At the DFT (PBE) level, VTb$_{3}$B$_{5}$C$_{2}$ in Cmcm, orthorhombic shows a volume of 11.4 Å³/atom.
At the PET-OMat-S (machine-learned potential) level, Mo5Pt3Ni2 in Cm (at 10 GPa) shows a volume of 14.1 Å³/atom.
In the lab, unstrained C6H4BBrO2 (C2/c) shows a volume of 12.09 Å³/atom (120 K, diffraction). According to rVV10, C$_{6}$H$_{4}$BBrO$_{2}$ in C2/c, monoclinic (-1.5% biaxial strain in the (001) plane) has a volume of 11.3 Å³/atom.
According to PET-MAD-S 1.6+D3(BJ) (machine-learned potential), InGeTe$_{3}$ in R-3, rhombohedral (-3% biaxial strain in the (0001) plane) has a volume of 29.9 Å³/atom.
Measurements on Sb4Te3 (R-3m) find a volume of 31.50 Å³/atom (293 K, diffraction). At the r2SCAN+D3(BJ) level, Sb4Te3 in R-3m shows a volume of 32.0 Å³/atom.
At the r2SCAN meta-GGA level, Cd$_{3}$Sn$_{2}$STe$_{4}$ in C2/m, monoclinic shows a volume of 28.4 Å³/atom.
At the DFT (PBEsol) level, Mg3Y3AuSi2 in P-62m shows a volume of 21.1 Å³/atom.
At the DFT (PBEsol) level, Sn$_{2}$CuAu$_{7}$Ag in Cm, monoclinic shows a volume of 18.2 Å³/atom.